Cd1 Cl6 Ti1, niobium on the titanium site (Nb<sub>Ti</sub>) in a sheet, 1 in 4 / LDA (remark: doubtful: it includes the strain energy of another functional's geometry) / substitution energy E<sub>sub</sub> 1.75 eV
W2CoNi (Pmmm) / MACE-MPA-0 (machine-learned potential) (remark: without LO-TO splitting) / highest phonon wavenumber at q = 0 (without LO–TO splitting) 216 1/cm
Au1 Li1 Sn2 (P-3m1) / LDA / cell volume per atom 21.1 Å^3/atom
CuPt-ordered In<sub>0.5</sub>Ga<sub>0.5</sub>Sb, (11-20) facet, 4.5 Å film / PBE+D4 (remark: doubtful: it includes the strain energy of another functional's geometry) / surface energy 0.50 J/m^2
ordered MgAl<sub>0.5</sub>In<sub>0.5</sub> (P2/m), neutral native aluminum interstitial (Al<sub>i</sub>), 32-atom cell, from the pure elements / r²SCAN (remark: doubtful) / formation energy 0.99 eV
antifluorite Li<sub>2</sub>Se / PBEsol / cell volume per atom 17.6 Å^3/atom [measured: volume 18.05 Å³/atom (diffraction)]
C2 Nb1 Ti3 (Imm2), tantalum on the titanium site (Ta<sub>Ti</sub>) (site 2 of 3), 16.7% Ta / WC / density of states N(E) averaged over approximately E<sub>F</sub> ± 0.4 eV 0.672 states/eV per atom
Si1 Ti1, slab model of the (010) surface, about 8 Å thick / PBE / workfunction 3.60 eV
Hg1 Mn1 O3 (Pm-3m) / r²SCAN / Poisson's ratio ν<sub>H</sub> in the Hill approximation 0.309 / longitudinal sound speed in the polycrystalline material 5.811 km/s / isotropic aggregate V<sub>S</sub> 3.053 km/s / Θ<sub>D</sub> (elastic) 462.2 K
Ga2TeSe (P63mc), sheet, 4 layers / revTPSS / calculated band gap E<sub>g</sub> 0.51 eV [measured: GaTe0.5Se0.5 (alloy, monoclinic, C2/m): band gap 1.8 eV (nanostructure, photoluminescence)]
Al1 Cu2 O4 Sc1 (P-3m1), (11-20) facet, 7.5 Å film / AM05 / CBM depth below vacuum 2.32 eV
MnCo2Pd (P4mm), (110) surface, 3.9 Å film / MACE-MPA-0 (machine-learned potential) / surface energy 1.79 J/m^2
Ge3 La1 Rh1 (I4mm), (100) facet, 4.4 Å film / r²SCAN / average distance from each atom to its closest neighbor 2.610 angstrom / z<sub>max</sub> − z<sub>min</sub> of the slab's atomic positions 2.622 angstrom / shortest nearest-neighbor distance 2.448 angstrom
Fe1 O1 (P4<sub>2</sub>/mmc), (101) facet, 4.8 Å film / PBEsol (remark: not the ground state) / average distance from each atom to its closest neighbor 1.865 angstrom / z<sub>max</sub> − z<sub>min</sub> of the slab's atomic positions 3.757 angstrom / shortest nearest-neighbor distance 1.837 angstrom
Al1 Ga2 Sb3 (P3m1), (11-20) facet, 4.3 Å film / LDA / VBM depth below vacuum 5.10 eV
rocksalt HfN (Fm-3m), (001) facet, 13.6 Å film / PBE / surface energy 1.43 J/m^2
C1 Hf1 N2 Zr2 (Immm), (001) facet, 9.8 Å film / r²SCAN / density of states N(E) averaged over approximately E<sub>F</sub> ± 0.2 eV 0.366 states/eV per atom
ordered Sn<sub>0.375</sub>Si<sub>0.125</sub>Ge<sub>0.5</sub> (P-43m) / PBEsol / cell volume per atom 26.5 Å^3/atom
greenockite (CdS), (11-20) facet, 6.2 Å film / HSE06@PBE / CBM depth below vacuum 3.76 eV [measured: CdS (P63mc): electron affinity 4.5 eV (n-type)]
MgCoTi2O6 (R3) / LDA / net magnetic moment μ 0.30 μ_B/atom
BaTiO3 (Pm), neutral Ba vacancy, under -1% of biaxial strain in the (001) plane, 30-atom cell, from the pure elements / MACE-MPA-0 (machine-learned potential) / formation energy 7.93 eV
VTaO4 (I41md) / LAK / net magnetic moment μ 0.33 μ_B/atom
trirutile Fe<sub>2</sub>TeO<sub>6</sub>, (001) facet, 17.9 Å film / r²SCAN (remark: not the ground state) / density of states N(E) averaged over approximately E<sub>F</sub> ± 0.2 eV 0.305 states/eV per atom / electron spin polarization in an energy window around E<sub>F</sub> 17.33 % / largest atomic spin magnetic moment 3.922 Bohr magnetons
HfTi5N6 (C2/m), (100) surface, 9.0 Å film / LDA / average distance from each atom to its closest neighbor 2.037 angstrom / z<sub>max</sub> − z<sub>min</sub> of the slab's atomic positions 7.540 angstrom / shortest nearest-neighbor distance 1.982 angstrom
IrMoO5 (Amm2), neutral Ir vacancy, under +1.2% of biaxial strain in the (001) plane (on the ordered crystal's own axes), 28-atom cell, from the pure elements / PBEsol / formation energy 2.09 eV
Mn1 Zn1 (Pm-3m) / LDA / density of states N(E) averaged over approximately E<sub>F</sub> ± 0.2 eV 0.597 states/eV per atom / ⟨v<sub>F</sub>⟩ 2.601 10⁵ m/s / electron spin polarization in an energy window around E<sub>F</sub> -62.23 % / largest atomic spin magnetic moment 2.663 Bohr magnetons [measured: Mn0.50Zn0.50 (alloy, β1, CsCl type, Pm-3m): ordered moment 3.4 μB (for Mn, canted, total Mn moment, neutron diffraction)]
beta-BaZn2As2 (I4/mmm), P substituting for As, 1 in 10 / vdW-DF / density of states N(E) averaged over approximately E<sub>F</sub> ± 0.4 eV 0.039 states/eV per atom
Ba2 O6 Sn1 Zr1 (Fm-3m) / PBE / unit-cell parameter a 8.396 angstrom
Mg8 S6 Se1 Te1 (Cm), aluminum on the magnesium site (Al<sub>Mg</sub>) (site 6 of 8), 6.25% Al / PBE+D3(BJ) / calculated max. energy gap near E<sub>F</sub> 1.479 eV / calculated energy gap between occupied and unoccupied states 0.000 eV
BiSbSeTe2 (R3m), sheet, 1 layer / r2SCAN+D3(BJ) (remark: doubtful) / VBM depth below vacuum 5.25 eV
Ba1 Si2 (Pnma), indium on the silicon site (In<sub>Si</sub>) (site 3 of 3), 1 in 16 / PBEsol / calculated max. energy gap near E<sub>F</sub> 0.335 eV / calculated energy gap between occupied and unoccupied states 0.000 eV [measured: undoped Ba1 Si2 (Pnma): band gap 1.3 eV]
C1 Nb1 (P6<sub>3</sub>/mmc), (11-20) facet, 4.7 Å film / MEAM (force field) / surface energy 2.71 J/m^2 [measured: C1 Nb1 (Fm-3m): mean surface energy 2.35 J/m²]